DFT results

In experiments on unstrained Ag2ZnC4N4S4 (C2/c), the volume is 19.50 Å³/atom (178 K, diffraction).
Task: estimate the PET-OMat-S (machine-learned potential) result for Ag₂ZnC₄N₄S₄ (C2/c) ([100] axis strained uniaxially by +0.75%).
Answer: mean atomic volume 22.5 A^3/atom

Q: What does DFT (PBE) give for Sn₂Sb₂Te₅ (P-1) (remark: doubtful: it includes the strain energy of another functional's geometry)?
A: The energy relative to the Cm ordering is 1.709 meV per atom.

Q: What does MACE-MPA-0 (machine-learned potential) give for a nanosheet of VBr₃ (vanadium tribromide) (biaxial in-plane strain ε = +1%)?
A: The strain energy is 0.964 meV per atom and the average in-plane stress σ_2D (+ tensile, − compressive) is 0.320 N/m.

Task: estimate the DFT (PBE) result for Fe₅Co₄Pd (P4/mmm).
Answer: length of lattice vector a 2.797 Å, unit-cell edge length c 15.29 Å, theoretical density 8.621 g/cm3, average nearest-neighbor distance ⟨d_NN⟩ 2.476 Å, minimum distance from Pd to its nearest neighbors 2.690 Å and longest Pd–X distance (X = first-shell neighbor) 2.797 Å